formula; space group; case; expt.; functional; remark; top zone-centre optical mode [cm-1]
ScRuGa5; P4/mmm; -; -; DFT (r2SCAN); without LO-TO splitting; 276
trigonal La4Y2O9; P-3m1; -; -; DFT (r2SCAN); without LO-TO splitting; 566
orthorhombic ordered K0.5Na0.5Mg0.25Zn0.75P; Fmm2; +3% uniaxial strain along [100], other dimensions held; -; DFT (r2SCAN); without LO-TO splitting; 340
tetragonal ordered Mg0.2Cd0.8S; I-4m2; -; -; PET-OMAD-S (machine-learned potential); without LO-TO splitting; 358
rhombohedral ordered In0.75Ga0.25Se0.75S0.25; R3m; at 3 GPa; -; r2SCAN+D3(BJ); without LO-TO splitting; 293
HfO2; C2/m; -; HfO2 (P21/c): highest zone-centre phonon = 773 cm⁻¹ (Raman scattering); DFT (r2SCAN); without LO-TO splitting; 793
trigonal In3Ga3N5As; P3m1; -; -; DFT-PBEsol; without LO-TO splitting; 697
monoclinic AsFCl2; Cm; at 3 GPa; -; SevenNet-0+D3(BJ) (machine-learned potential); without LO-TO splitting; 509
tetragonal Ta2Co; I4/mcm; +2% biaxial strain in the (110) plane; -; hybrid DFT (HSE06); without LO-TO splitting; 307
Na2SrSnCl6; R3; -; -; PBEsol+D3; "doubtful: it relaxed to a cell whose proportions differ from the given one's by over 8%; without LO-TO splitting"; 227
cubic MgZrPdAg; F-43m; -; -; hybrid DFT (HSE06); without LO-TO splitting; 246
tetragonal TaVMoRu; P4mm; +1.5% biaxial strain in the (100) plane; -; DFT (r2SCAN); without LO-TO splitting; 298
Hg2Cd3S2Te3; Imm2; -; -; Stillinger-Weber (force field); without LO-TO splitting; 360
monoclinic ordered PbS0.2Se0.8; C2/m; -; -; PET-MAD-S 1.6 (machine-learned potential); without LO-TO splitting; 177
ScAl5N6; P31m; -; -; PET-OMAD-S+D3(BJ) (machine-learned potential); without LO-TO splitting; 762
hexagonal CaCuSi2; P6_3/mmc; -; -; DFT-PBEsol; without LO-TO splitting; 317
SrYCd4; I-4m2; -; -; DFT (r2SCAN); without LO-TO splitting; 170
orthorhombic LaGeN2F; Cmcm; -1.6% uniaxial strain along [100]; -; DFT (r2SCAN); without LO-TO splitting; 980
CaRu3SnGe; P-6m2; -; -; PET-OMat-S (machine-learned potential); without LO-TO splitting; 270
AsSeI; P21/m; -; -; r2SCAN+D3(BJ); without LO-TO splitting; 249
monoclinic ordered BBr0.5I2.5; Pm; at 4 GPa; -; HSE06+D3; without LO-TO splitting; 785
orthorhombic ordered Sr0.5Ca0.5SbO2Cl; Amm2; -; -; DFT (r2SCAN); without LO-TO splitting; 610
GeSiC; Imm2; +1.5% uniaxial strain along [100]; -; GFN1-xTB (tight binding); without LO-TO splitting; 555
SbS2; C2/m; -1% biaxial strain in the (001) plane; -; rVV10; without LO-TO splitting; 443